{"compound": "Ta-Mo compound TaMo₂", "space_group": "I4/mmm", "method": "PBE", "average DOS within approximately ±0.2 eV of the Fermi level [states/eV per atom]": 0.438, "average electron speed at the Fermi level [10⁵ m/s]": 7.688, "modulus of rigidity (Hill average) [GPa]": 109.9, "isotropic Young's modulus in the Voigt–Reuss–Hill (VRH) scheme [GPa]": 286.1, "elastic stiffness coefficient c11 [GPa]": 421.7, "elastic stiffness coefficient c12 [GPa]": 148.6}
{"compound": "BeTaSi (beryllium tantalum silicide)", "space_group": "P6₃/mmc", "system": "with the lattice vectors of BeHfSi", "method": "LDA", "average DOS within approximately ±0.2 eV of the Fermi level [states/eV per atom]": 0.347}
{"compound": "Ga-In compound GaIn₂", "space_group": "Fm3̄m", "system": "with the lattice vectors of PtIn₂", "method": "r2SCAN", "average DOS within approximately ±0.2 eV of the Fermi level [states/eV per atom]": 0.406, "directionally averaged bare plasma frequency [eV]": 9.390, "orientationally averaged ρλ figure of merit [10⁻¹⁶ Ω m²]": 7.824}
{"compound": "NbAlC (niobium aluminum carbide)", "space_group": "P4/nmm", "method": "r2SCAN", "average DOS within approximately ±0.2 eV of the Fermi level [states/eV per atom]": 0.449, "directionally averaged bare plasma frequency [eV]": 6.206, "ħω_p,ab [eV]": 6.783, "ωp ∥ c [eV]": 4.851, "orientationally averaged ρλ figure of merit [10⁻¹⁶ Ω m²]": 9.081, "resistivity–mean free path product in the basal plane [10⁻¹⁶ Ω m²]": 7.768}
{"compound": "body-centered tetragonal In", "system": "+1.5% biaxial strain parallel to (110), zero out-of-plane strain", "method": "PBEsol", "average DOS within approximately ±0.2 eV of the Fermi level [states/eV per atom]": 0.452, "average electron speed at the Fermi level [10⁵ m/s]": 14.84, "directionally averaged bare plasma frequency [eV]": 10.40, "orientationally averaged ρλ figure of merit [10⁻¹⁶ Ω m²]": 7.260, "mean in-plane stress σ∥ (positive = tensile) [GPa]": 1.385, "expt.": "unstrained In (I4/mmm): plasma energy = 10.9 eV (unrestricted Drude plus two-Lorentz fit)"}
{"compound": "SrSi (strontium silicide)", "space_group": "Cmcm", "method": "PBEsol", "average DOS within approximately ±0.2 eV of the Fermi level [states/eV per atom]": 0.389, "average electron speed at the Fermi level [10⁵ m/s]": 3.596, "directionally averaged bare plasma frequency [eV]": 2.574, "orientationally averaged ρλ figure of merit [10⁻¹⁶ Ω m²]": 33.58}
{"compound": "TiCuCoAl", "space_group": "P4mm", "method": "PBEsol", "average DOS within approximately ±0.2 eV of the Fermi level [states/eV per atom]": 0.711, "average electron speed at the Fermi level [10⁵ m/s]": 2.971, "modulus of rigidity (Hill average) [GPa]": 71.38, "isotropic Young's modulus in the Voigt–Reuss–Hill (VRH) scheme [GPa]": 186.6, "elastic stiffness coefficient c11 [GPa]": 227.1, "elastic stiffness coefficient c12 [GPa]": 115.6}
{"compound": "hcp Hf", "space_group": "P6₃/mmc", "method": "PBE", "average DOS within approximately ±0.2 eV of the Fermi level [states/eV per atom]": 0.797, "average electron speed at the Fermi level [10⁵ m/s]": 3.633, "directionally averaged bare plasma frequency [eV]": 4.144, "ħω_p,ab [eV]": 4.076, "ωp ∥ c [eV]": 4.276, "orientationally averaged ρλ figure of merit [10⁻¹⁶ Ω m²]": 13.91}
{"compound": "fcc La", "method": "PBEsol", "remark": "doubtful", "average DOS within approximately ±0.2 eV of the Fermi level [states/eV per atom]": 2.032, "average electron speed at the Fermi level [10⁵ m/s]": 3.895}
{"compound": "Ti2CO", "space_group": "R-3m", "method": "LDA", "average DOS within approximately ±0.2 eV of the Fermi level [states/eV per atom]": 0.397, "average electron speed at the Fermi level [10⁵ m/s]": 5.132}
{"compound": "TiVC₂ (titanium vanadium carbide)", "space_group": "P4/mmm", "method": "LDA", "average DOS within approximately ±0.2 eV of the Fermi level [states/eV per atom]": 0.407, "average electron speed at the Fermi level [10⁵ m/s]": 4.427}
{"compound": "Al-Ru compound AlRu", "space_group": "P6₃/mmc", "system": "with the lattice vectors of AlCu", "method": "r2SCAN", "average DOS within approximately ±0.2 eV of the Fermi level [states/eV per atom]": 0.716, "average electron speed at the Fermi level [10⁵ m/s]": 4.660, "modulus of rigidity (Hill average) [GPa]": 117.6, "isotropic Young's modulus in the Voigt–Reuss–Hill (VRH) scheme [GPa]": 305.4, "elastic stiffness coefficient c11 [GPa]": 430.6, "elastic stiffness coefficient c12 [GPa]": 184.8, "expt.": "unstrained AlRu (Pm-3m): shear modulus = 106 GPa (polycrystal, experimental column of Table 8), Young's modulus = 271 GPa (polycrystal, experimental column of Table 8)"}
{"compound": "KTaSe3", "space_group": "Pm-3m", "method": "PBE", "average DOS within approximately ±0.2 eV of the Fermi level [states/eV per atom]": 0.413}
{"compound": "purple gold (Al₂Au)", "system": "(001) in-plane biaxial strain of +2%", "method": "LDA", "average DOS within approximately ±0.2 eV of the Fermi level [states/eV per atom]": 0.301, "average electron speed at the Fermi level [10⁵ m/s]": 10.62, "energy relative to the unstrained structure [meV atom⁻¹]": 5.867, "mean in-plane stress σ∥ (positive = tensile) [GPa]": 2.765}
{"compound": "Zr2Ni", "space_group": "I4/mcm", "system": "at 3 GPa", "method": "PBE", "average DOS within approximately ±0.2 eV of the Fermi level [states/eV per atom]": 1.055}
{"compound": "Ca₃GeN", "space_group": "Pm3̄m", "method": "PBEsol", "average DOS within approximately ±0.2 eV of the Fermi level [states/eV per atom]": 0.745, "directionally averaged bare plasma frequency [eV]": 2.862, "orientationally averaged ρλ figure of merit [10⁻¹⁶ Ω m²]": 18.67}
{"compound": "CrB-type CaSi", "method": "PBEsol", "average DOS within approximately ±0.2 eV of the Fermi level [states/eV per atom]": 0.463, "average electron speed at the Fermi level [10⁵ m/s]": 3.733, "directionally averaged bare plasma frequency [eV]": 3.000, "orientationally averaged ρλ figure of merit [10⁻¹⁶ Ω m²]": 24.68}
{"compound": "L12 Al₃Sc", "space_group": "Pm3̄m", "system": "-4.5% biaxial strain parallel to (110), zero out-of-plane strain", "method": "PBEsol", "average DOS within approximately ±0.2 eV of the Fermi level [states/eV per atom]": 0.300, "average electron speed at the Fermi level [10⁵ m/s]": 7.437, "directionally averaged bare plasma frequency [eV]": 5.953, "orientationally averaged ρλ figure of merit [10⁻¹⁶ Ω m²]": 12.30, "energy relative to the unstrained structure [meV atom⁻¹]": 55.66, "mean in-plane stress σ∥ (positive = tensile) [GPa]": -13.22}
{"compound": "Zr3TiN4", "space_group": "Pm-3m", "method": "PBEsol", "average DOS within approximately ±0.2 eV of the Fermi level [states/eV per atom]": 0.384}
{"compound": "HfWMoC₃ (hafnium tungsten molybdenum carbide)", "space_group": "P3m1", "method": "PBEsol", "average DOS within approximately ±0.2 eV of the Fermi level [states/eV per atom]": 0.470, "modulus of rigidity (Hill average) [GPa]": 167.4, "isotropic Young's modulus in the Voigt–Reuss–Hill (VRH) scheme [GPa]": 429.6, "elastic stiffness coefficient c11 [GPa]": 563.1, "elastic stiffness coefficient c12 [GPa]": 175.0, "elastic stiffness coefficient c13 [GPa]": 248.6}
{"compound": "Ag-Au-Sn compound AgAuSn", "space_group": "R3m", "system": "with the lattice vectors of AgInSn", "method": "r²SCAN+SOC", "average DOS within approximately ±0.2 eV of the Fermi level [states/eV per atom]": 0.319, "average electron speed at the Fermi level [10⁵ m/s]": 8.201}
{"compound": "ordered Zr₀.₅Hf₀.₅C", "space_group": "P6̄m2", "method": "SCAN", "average DOS within approximately ±0.2 eV of the Fermi level [states/eV per atom]": 0.135}
{"compound": "AlB2-type ZrB₂", "method": "PBEsol", "average DOS within approximately ±0.2 eV of the Fermi level [states/eV per atom]": 0.103, "modulus of rigidity (Hill average) [GPa]": 242.7, "isotropic Young's modulus in the Voigt–Reuss–Hill (VRH) scheme [GPa]": 550.5, "elastic stiffness coefficient c11 [GPa]": 585.8, "elastic stiffness coefficient c12 [GPa]": 58.06, "elastic stiffness coefficient c13 [GPa]": 129.5, "expt.": "shear modulus = 225 GPa (298 K, common value for TiB2, ZrB2 and HfB2), Young's modulus = 500 GPa (ceramic, 298 K, hot-pressed, transverse direction, some anisotropy, pulse-echo), C11 = 567.8 GPa (single crystal, 300 K), C12 = 56.9 GPa (single crystal, 300 K), C13 = 120.5 GPa (single crystal, 300 K)"}
{"compound": "B1 YAs", "method": "PBE", "average DOS within approximately ±0.2 eV of the Fermi level [states/eV per atom]": 0.111, "directionally averaged bare plasma frequency [eV]": 2.271, "orientationally averaged ρλ figure of merit [10⁻¹⁶ Ω m²]": 65.47}